Simulation summary

PBEsol+D3 predicts that the trigonal MgBe₂N₂ (101̄1) surface [P3̄m1, trigonal] (13.6 Å film) has an electron affinity χ of 1.0 eV.
WC predicts that the monoclinic Ga₂AlAsSe₃ (010) surface [Cm, monoclinic] (5.8 Å film) (remark: doubtful: the cell's symmetry or starting geometry may have kept it from a lower structure) has a valence band maximum below the vacuum level of 5.0 eV.
rVV10 gives an isolated sheet of monoclinic ScBi₂SbSe₆ [Cm, monoclinic] (1 layer) a conduction-band effective mass of 0.22 m_0.
LDA gives substitutional vanadium on the germanium site in tetragonal GeS₂ [P4₂/nmc, tetragonal] (1 in 8) (remark: doubtful: it includes the strain energy of another functional's geometry) a substitution energy E_sub of -0.8 eV.
r2SCAN+rVV10 predicts that the monoclinic Ca₂MnBiO₆ (010) surface [C2/m, monoclinic] (5.6 Å film) (remark: not the ground state) has an electron affinity χ of 4.6 eV.
GGA-PBEsol gives Zn substituting for In in Mg3HfIn4 [C2/m] (1 in 16) a substitution energy E_sub of 0.1 eV.
TM predicts that monoclinic K₂NbCl₂Br₄ [C2/m, monoclinic] has an electronic DOS in a window of about ±0.2 eV centered on the Fermi energy of 1.092 states/eV per atom.
CAM-B3LYP gives triclinic ScAlGa₂Nb₄O₁₆ [P1, triclinic] a computed VBM–CBM gap of 8.0 eV.
PET-MAD-S 1.6 (machine-learned potential) gives tetragonal LiSrSb [P4/nmm, tetragonal] a V/N of 28 Å³ per atom. As measured, LiSrSb (Pnma) has a volume of 27.29 Å³/atom (diffraction).
HISS predicts that LaFeSi3 [I4mm] has an electronic DOS in a window of about ±0.2 eV centered on the Fermi energy of 0.309 states/eV per atom.
EV93 predicts that Au3In3Sn2 [Pmm2] has an electronic DOS in a window of about ±0.2 eV centered on the Fermi energy of 0.403 states/eV per atom.
GGA-PBEsol predicts that the (11-20) surface of Cd3Zn2S2Te3 [R3m] (6.4 Å film) has a γ_surf of 0.3 J/m^2.
r²SCAN predicts that substitutional cadmium on the hafnium site (Cd_Hf) in OII-HfO₂ (1 in 8) has a substitution energy E_sub of 10.9 eV.
GGA-PBEsol predicts that monoclinic FeCr₂Se₄ [C2/m, monoclinic] has a V/N of 17 Å³ per atom.
LDA predicts that the (10-10) surface of YAuO2 [P63/mmc] (9.2 Å film) has an electron affinity χ of 2.9 eV.
HSE gives a neutral nickel-on-aluminum antisite (Ni_Al) in cubic MgNi₂Al [Fm3̄m, cubic] (32-atom cell, from the pure elements) (remark: doubtful: it includes the strain energy of another functional's geometry) a formation energy E_f of 2.0 eV.